DFT results

Ba3SiO in Pm-3m by HSE06 => calculated E_gap 0.00 eV [experiment: Ba3SiO (orthorhombic inverse perovskite, Pnma): band gap = 0.62 eV (ceramic, 300 K, diffuse reflectance)]
TiCu in Amm2, -1% uniaxial strain along [100] by PBE => calculated E_gap 0.00 eV
orthorhombic SiTi in Cmmm, #65, +0.5% [001] uniaxial strain by PBE => calculated E_gap 0.00 eV [experiment: unstrained SiTi (Pnma): band gap = 0 eV (metallic, no gap)]
ScSbSe2Te in R3m by GW (G0W0 from PBE) => calculated E_gap 0.80 eV
tetragonal PbTe2Zn in I4/mcm, #140, at a pressure of 4 GPa by LDA => calculated E_gap 0.00 eV
tetragonal Na3NbO8 in I-42m, #121, (001) plane strained biaxially by +2% by HSE06@PBE => calculated E_gap 5.07 eV
monoclinic ordered Mg0.375Hg0.625O in Pm, #6 by r²SCAN+D4 => calculated E_gap 0.00 eV
tetragonal AsGa6P5 in P-4m2, #115, +0.5% [100] uniaxial strain by HSE06@PBE => calculated E_gap 2.09 eV